SiGa (I-4m2, no. 119) | PBE | ρ 4.658 g/cm³ | mean nearest-neighbour distance 2.617 angstrom | length of lattice vector a 5.053 angstrom | cell length c 2.731 angstrom | mean bond length between the Ga site and its 6 nearest neighbours 2.655 angstrom
SrAl2TiO6 (strontium aluminum titanium oxide) (P4/mmm, no. 123) | PBEsol | ρ 4.799 g/cm³ | mean nearest-neighbour distance 1.966 angstrom | length of lattice vector a 3.670 angstrom | cell length c 7.332 angstrom | mean bond length between the Ti site and its 12 nearest neighbours 2.477 angstrom
K2LiBiI6 (potassium lithium bismuth iodide) (Fm-3m, no. 225) | PBEsol | ρ 4.245 g/cm³ | mean nearest-neighbour distance 3.157 angstrom | length of lattice vector a 11.82 angstrom | mean bond length between the Li site and its 6 nearest neighbours 2.883 angstrom
Fe-Co-Pt-Mn compound Fe3CoPt4Mn4 (Pmm2, no. 25) | PBE | ρ 12.15 g/cm³ | mean nearest-neighbour distance 2.662 angstrom | length of lattice vector a 3.826 angstrom | cell parameter along the b axis 3.830 angstrom | cell length c 11.44 angstrom | mean bond length between the Mn site and its 12 nearest neighbours 2.707 angstrom
CdHg2Se3 (cadmium mercury selenide) (P3m1, no. 156) | PBE | ρ 6.811 g/cm³ | mean nearest-neighbour distance 2.702 angstrom | length of lattice vector a 4.421 angstrom | cell length c 10.81 angstrom | mean bond length between the Se site and its 4 nearest neighbours 2.706 angstrom
Sn2ZnSeTe2 (P-3m1, no. 164) | PBE | ρ 6.275 g/cm³ | mean nearest-neighbour distance 2.976 angstrom | length of lattice vector a 4.307 angstrom | cell length c 10.49 angstrom | mean bond length between the Zn site and its 6 nearest neighbours 2.933 angstrom
PbZrS3 (lead zirconium sulfide) (Pnma, no. 62) | PBE | ρ 5.206 g/cm³ | mean nearest-neighbour distance 2.592 angstrom | length of lattice vector a 9.346 angstrom | cell parameter along the b axis 3.814 angstrom | cell length c 14.12 angstrom | mean bond length between the Zr site and its 6 nearest neighbours 2.584 angstrom [lab value: a = 9.013, b = 3.766, c = 13.924 Å (diffraction, on the paper's own axes)]
PbGeO2 (Cm, no. 8) | rev-vdW-DF2 | ρ 7.387 g/cm³ | mean nearest-neighbour distance 2.000 angstrom | length of lattice vector a 4.977 angstrom | cell parameter along the b axis 4.860 angstrom | cell length c 11.60 angstrom | conventional unit-cell parameter β 92.20 °
SnAs2Se2Te2 (R3m) | rev-vdW-DF2 | ρ 6.083 g/cm³ | mean nearest-neighbour distance 2.819 angstrom | length of lattice vector a 4.075 angstrom | cell length c 38.81 angstrom | mean bond length between the As site and its 6 nearest neighbours 2.902 angstrom
ScNbS3 (R-3) | PBE | ρ 3.920 g/cm³ | mean nearest-neighbour distance 2.521 angstrom | length of lattice vector a 6.027 angstrom | cell length c 18.91 angstrom | mean bond length between the S site and its 4 nearest neighbours 2.541 angstrom
B6AsSb5 (P3m1, no. 156) | LDA | ρ 6.117 g/cm³ | mean nearest-neighbour distance 2.199 angstrom | length of lattice vector a 3.632 angstrom | cell length c 17.79 angstrom | mean bond length between the B site and its 4 nearest neighbours 2.224 angstrom
CuBiF4 (copper bismuth fluoride) (R-3m, no. 166) | r2SCAN | ρ 6.869 g/cm³ | mean nearest-neighbour distance 2.295 angstrom | length of lattice vector a 4.052 angstrom | cell length c 17.78 angstrom | mean bond length between the Bi site and its 8 nearest neighbours 2.372 angstrom
CoNi2Ge6 (cobalt nickel germanide) (I4/mmm, no. 139) | PBE | ρ 7.225 g/cm³ | mean nearest-neighbour distance 2.468 angstrom | length of lattice vector a 4.050 angstrom | cell length c 17.16 angstrom | average distance from the Ge site to its first coordination shell 2.668 angstrom
Cd3Sc2SiO8 (Cm, no. 8) | LDA | ρ 5.644 g/cm³ | mean nearest-neighbour distance 1.969 angstrom | length of lattice vector a 18.00 angstrom | cell parameter along the b axis 3.170 angstrom | cell length c 6.098 angstrom | conventional unit-cell parameter β 99.59 °
barium (Ba) (P6/mmm, no. 191) | PBEsol | ρ 3.964 g/cm³ | mean nearest-neighbour distance 3.837 angstrom | length of lattice vector a 4.161 angstrom | cell length c 3.837 angstrom | minimum nearest-neighbour distance for Ba 3.837 angstrom [lab value: Ba (Im-3m): density = 3.65 g/cm³ (293 K)]
PtCuTe2 (platinum copper telluride) (P4/mmm, no. 123) | PBEsol | ρ 10.37 g/cm³ | mean nearest-neighbour distance 2.739 angstrom | length of lattice vector a 3.873 angstrom | cell length c 5.483 angstrom | mean bond length between the Pt site and its 6 nearest neighbours 2.740 angstrom
Au2GaSn2Sb (gold gallium tin antimonide) (P-4m2, no. 115) | PBEsol | ρ 9.631 g/cm³ | mean nearest-neighbour distance 2.824 angstrom | length of lattice vector a 4.630 angstrom | cell length c 6.618 angstrom | mean bond length between the Ga site and its 4 nearest neighbours 2.777 angstrom
Nb-Pt-Al compound NbPtAl2 (Pmc21, no. 26) | PBEsol | ρ 9.115 g/cm³ | mean nearest-neighbour distance 2.712 angstrom | length of lattice vector a 4.530 angstrom | cell parameter along the b axis 5.688 angstrom | cell length c 4.835 angstrom | mean bond length between the Nb site and its 12 nearest neighbours 2.815 angstrom
NaCl-type yttrium arsenide | PBEsol | ρ 5.723 g/cm³ | mean nearest-neighbour distance 2.875 angstrom | length of lattice vector a 5.750 angstrom | mean bond length between the As site and its 6 nearest neighbours 2.875 angstrom [lab value: density = 5.59 g/cm³ (cubic), a = 5.786 Å (NaCl type)]
GeYSbS4 (I-4m2, no. 119) | PBE | ρ 4.108 g/cm³ | mean nearest-neighbour distance 2.726 angstrom | length of lattice vector a 5.505 angstrom | cell length c 10.98 angstrom | mean bond length between the Y site and its 6 nearest neighbours 2.741 angstrom
Ga2AlSb3 (Imm2) | PBEsol | ρ 5.102 g/cm³ | mean nearest-neighbour distance 2.650 angstrom | length of lattice vector a 4.343 angstrom | cell parameter along the b axis 13.01 angstrom | cell length c 6.124 angstrom | mean bond length between the Sb site and its 4 nearest neighbours 2.656 angstrom
Gd-Au-Al compound GdAuAl3 (I4mm, no. 107) | PBEsol | ρ 7.458 g/cm³ | mean nearest-neighbour distance 2.614 angstrom | length of lattice vector a 4.203 angstrom | cell length c 10.97 angstrom | mean bond length between the Au site and its 5 nearest neighbours 2.514 angstrom
MoSSe (P3m1, no. 156) | PBE+D3(BJ) | ρ 6.213 g/cm³ | mean nearest-neighbour distance 2.454 angstrom | length of lattice vector a 3.211 angstrom | cell length c 24.78 angstrom [lab value: MoSSe (P3m1): a = 3.25 Å (film, 1 layer, 13 K, STM height profile)]
NaSnNbBiO6 (F-43m, no. 216) | r2SCAN | ρ 6.260 g/cm³ | mean nearest-neighbour distance 2.185 angstrom | length of lattice vector a 8.304 angstrom | mean bond length between the Sn site and its 12 nearest neighbours 2.938 angstrom
WMo2ReTe8 (tungsten molybdenum rhenium telluride) (Pmm2, no. 25) | rev-vdW-DF2 | ρ 8.634 g/cm³ | mean nearest-neighbour distance 2.716 angstrom | length of lattice vector a 3.488 angstrom | cell parameter along the b axis 14.20 angstrom | cell length c 6.144 angstrom | mean bond length between the Te site and its 3 nearest neighbours 2.737 angstrom
sodium hexachlorotitanate (Na2TiCl6) (Fm-3m, no. 225) | PBEsol | ρ 2.387 g/cm³ | mean nearest-neighbour distance 2.553 angstrom | length of lattice vector a 9.484 angstrom | mean bond length between the Na site and its 12 nearest neighbours 3.353 angstrom
ordered Ta0.5Nb0.5Sb (Cc, no. 9) | PBEsol | ρ 10.39 g/cm³ | mean nearest-neighbour distance 2.772 angstrom | length of lattice vector a 10.46 angstrom | cell parameter along the b axis 10.46 angstrom | cell length c 6.582 angstrom | conventional unit-cell parameter β 113.4 °
Al5PAs2Sb2 (Imm2, no. 44) | PBE | ρ 3.653 g/cm³ | mean nearest-neighbour distance 2.488 angstrom | length of lattice vector a 4.161 angstrom | cell parameter along the b axis 20.89 angstrom | cell length c 5.848 angstrom | mean bond length between the Al site and its 4 nearest neighbours 2.551 angstrom
ordered WS0.5Se1.5 (P21/m, no. 11) | r²SCAN+D3(BJ) | ρ 8.835 g/cm³ | mean nearest-neighbour distance 2.467 angstrom | length of lattice vector a 5.653 angstrom | cell parameter along the b axis 3.266 angstrom | cell length c 12.96 angstrom | conventional unit-cell parameter β 90.41 °
GeZnSi2O6 (R3) | PBEsol | ρ 3.931 g/cm³ | mean nearest-neighbour distance 1.814 angstrom | length of lattice vector a 4.739 angstrom | cell length c 18.91 angstrom | mean bond length between the Ge site and its 6 nearest neighbours 2.601 angstrom
lanthanum ferrite (LaFeO3) (R3m, no. 160) | r2SCAN | ρ 6.692 g/cm³ | mean nearest-neighbour distance 2.060 angstrom | length of lattice vector a 5.531 angstrom | cell length c 6.821 angstrom | mean bond length between the La site and its 3 nearest neighbours 2.575 angstrom [lab value: LaFeO3 (orthorhombic perovskite, Pbnm setting, Pnma): density = 6.656 g/cm³ (X-ray density)]
W-Nb-Al compound W2NbAl9 (P-1, no. 2) | r2SCAN | ρ 6.425 g/cm³ | mean nearest-neighbour distance 2.651 angstrom | length of lattice vector a 4.970 angstrom | cell parameter along the b axis 5.390 angstrom | cell length c 7.213 angstrom | mean bond length between the W site and its 12 nearest neighbours 2.777 angstrom